First-principles data

- F6NaRbRh (P312, #149): DFT (PBEsol) near-Fermi-level density of states (DOS, window half-width ≈ 0.2 eV) 0.901 states/eV per atom, spin polarization near the Fermi level -99.12 %, Voigt–Reuss–Hill shear modulus 8.99 GPa, VRH Young's modulus 23.79 GPa, single-crystal elastic constant C11 37.45 GPa, single-crystal elastic constant C12 20.79 GPa
- Cu2Ni5Ti (I4/mmm, #139), -1.6% biaxial strain in the (001) plane: GAM strain energy E_s 3.068 meV atom⁻¹, mean in-plane stress (negative in compression) -2.254 GPa
- CePtSi (I4_1md, #109): r2SCAN+rVV10 589 nm reflectivity 55.38 %, refractive index at 589 nm 2.455, extinction coefficient k at 589 nm 3.173, refractive index at 193 nm 1.545, extinction coefficient k at 193 nm 1.969
- BiCaCoLa2 (Imma, #74), +0.5% biaxial strain in the (001) plane: DFT (r2SCAN) unit cell dimension a 7.567 Å, cell parameter along the b axis 10.31 Å, cell parameter along the c axis 7.588 Å, density 6.575 g cm⁻³, average nearest-neighbour interatomic distance 2.832 Å, shortest bond length from Bi to its first coordination sphere 3.717 Å
- CaNiO2 (P4/mmm, #123): DFT (r2SCAN) near-Fermi-level density of states (DOS, window half-width ≈ 0.2 eV) 0.480 states/eV per atom, average Fermi velocity 2.471 10⁵ m/s, spin polarization near the Fermi level -56.56 %, maximum local spin moment 0.549 μ_B
- perovskite AlNTi3, +3% biaxial strain in the (111) plane: DFT (PBEsol) calculated energy band gap 0.00 eV
- KIF6 (potassium hexafluoroiodate) (R-3m, #166): hybrid DFT (HSE06) (remark: doubtful) m_e* 2.56 m_0
- MoFe2Pt3 (P4/mmm), -1.6% biaxial strain in the (001) plane: DFT (PBEsol) unit cell dimension a 2.658 Å, cell parameter along the c axis 11.61 Å, density 16.05 g cm⁻³, average nearest-neighbour interatomic distance 2.654 Å, shortest bond length from Fe to its first coordination sphere 2.650 Å, d_max from Fe to its first coordination shell 2.684 Å
- BaGeLi2S4 (I-4, #82): DFT (PBEsol) calculated energy band gap 2.23 eV [measured: BaGeLi2S4 (tetragonal, I-42m): band gap = 3.66 eV]
- Al3Cu2IrTi3 (P-62m, #189), at 12 GPa: PBEsol+DMFT largest screened d-shell local moment in the paramagnetic phase 0.184 μ_B, largest instantaneous d-shell magnetic moment 1.625 μ_B, quasiparticle mass enhancement 1.155
- Fe5Tl (P4/mmm, #123): DFT (r2SCAN) (remark: doubtful: it includes the strain energy of another functional's geometry) ΔE_f 0.26 eV per atom
- Fe3Mn2Tl4 (P-3m1, #164), at 12 GPa: PET-OMat-S (machine-learned potential) average volume per atom 15.1 Å³ per atom
- alpha-Bi2O3 (P21/c), -1% uniaxial strain along [100]: SevenNet-l3i5 (machine-learned potential) average volume per atom 17.1 Å³ per atom [measured: unstrained Bi2O3 (P21/c): volume = 16.47 Å³/atom (diffraction)]
- K2Li2TiSe4 (C222): hybrid DFT (HSE06) absorption edge at α = 10 μm⁻¹ 3.476 eV, 589 nm reflectivity 14.29 %, refractive index at 589 nm 2.215, extinction coefficient k at 589 nm 0.000, refractive index at 193 nm 2.178, extinction coefficient k at 193 nm 1.140
- Ir2Nb3Zr3 (Pmm2, #25), on the lattice of Ti3Nb3Ir2: HISS near-Fermi-level density of states (DOS, window half-width ≈ 0.2 eV) 0.544 states/eV per atom
- ReS8Ti2V (Imm2, #44): DFT-LDA (remark: doubtful: it includes the strain energy of another functional's geometry) ΔE_f -1.17 eV per atom